DFT results

r2SCAN gives BaEuCd2 (Fm-3m) a formation energy of -0.33 eV per atom.
r2SCAN gives AgBiF4 (I41/amd) a formation energy of -2.12 eV per atom.
r2SCAN gives Co8FeMn3Si4 (Pm-3m) a formation energy of -0.48 eV per atom.
r2SCAN gives Be3Sc4Ge4 (R3m) a formation energy of -0.67 eV per atom.
r2SCAN+rVV10 gives ideal beta-cristobalite BeF2 a formation energy of -3.48 eV per atom. As measured, it has a formation enthalpy of -242 kcal/mol (β-cristobalite type, 298 K).
r2SCAN predicts that ThYCe6 (I4mm) (ISPIN = 1) has a formation energy of 0.09 eV per atom.
r2SCAN+rVV10 gives Hf8B3Te6 (R-3m) a formation energy of -0.84 eV per atom.
r2SCAN predicts that Pb3Tl2Se4 (R-3m) has a formation energy of -0.60 eV per atom.
PBE gives needle-like SrHfSe3 (Pnma) a formation energy of -1.60 eV per atom.
r2SCAN predicts that ZnMnN2 (I-42d) has a formation energy of -0.23 eV per atom.
r2SCAN+rVV10 gives IrVO4 (P21) a formation energy of -1.80 eV per atom.
r2SCAN+rVV10 predicts that Au2BaSe2 (C2/c) has a formation energy of -0.97 eV per atom.
r2SCAN predicts that V3TiLi2O8 (R-3m) has a formation energy of -2.75 eV per atom.
r2SCAN+rVV10 predicts that Bi2O3 (Pnma) has a formation energy of -1.23 eV per atom. In the lab, Bi2O3 (monoclinic, P21/c) shows a formation enthalpy of -574 kJ/mol (298 K).
r2SCAN+U gives Sc3V2F15 (Amm2) a formation energy of -3.82 eV per atom.
r2SCAN+rVV10 predicts that AgCsCl2 (P3121) has a formation energy of -1.46 eV per atom.
r2SCAN+U predicts that Fe2Sr3O5I2 (I4/mmm) has a formation energy of -2.31 eV per atom.
r2SCAN gives Sn13Nb (Amm2) a formation energy of 0.10 eV per atom.
r2SCAN+U gives OsFeMg2O6 (R3) a formation energy of -2.09 eV per atom.
r2SCAN gives B2 AuCd (Pm-3m) a formation energy of -0.21 eV per atom. Experiment gives it a formation enthalpy of -37.8 kJ/mol.
r2SCAN predicts that eta-Ta2N3 has a formation energy of -1.24 eV per atom.
PBE gives ZnTe (C2/c) a formation energy of -0.28 eV per atom. Measurements on ZnTe (F-43m) find a formation enthalpy of -119.2 kJ/mol (experimental value from handbooks).
r2SCAN gives CoSr2SbO6 (P21/c) a formation energy of -2.23 eV per atom.
r2SCAN+rVV10 predicts that PdCoCs2F6 (Fm-3m) has a formation energy of -2.40 eV per atom.
r2SCAN predicts that Be3P4O13 (P41212) has a formation energy of -2.55 eV per atom.
r2SCAN gives ScNb7O12 (R3) a formation energy of -2.77 eV per atom.
r2SCAN gives In3Hf4 (P6/mmm) a formation energy of -0.22 eV per atom.
r2SCAN+rVV10 predicts that GePN3 (P21) has a formation energy of -0.33 eV per atom.
r2SCAN+rVV10 predicts that Rb2Te2 (P2/m) has a formation energy of -1.02 eV per atom.
r2SCAN predicts that WEuO4Cl (P-1) has a formation energy of -2.59 eV per atom.
PBE predicts that Ba3BO3As (P63/mmc) has a formation energy of -2.30 eV per atom.
HSE06 gives CuNaSe (F-43m) a formation energy of -0.59 eV per atom.